Compound & Symmetry & System & expt. & Method & Remark & Volume [Å³ per atom] \\
\hline
TiS2 & P-3m1 & -1.5% biaxial strain in the (0001) plane & unstrained TiS2 (P-3m1): volume 19.14 Å³/atom (diffraction) & GFN1-xTB (tight binding) & doubtful: it relaxed to a cell whose proportions differ from the given one's by over 8% & 17.0 \\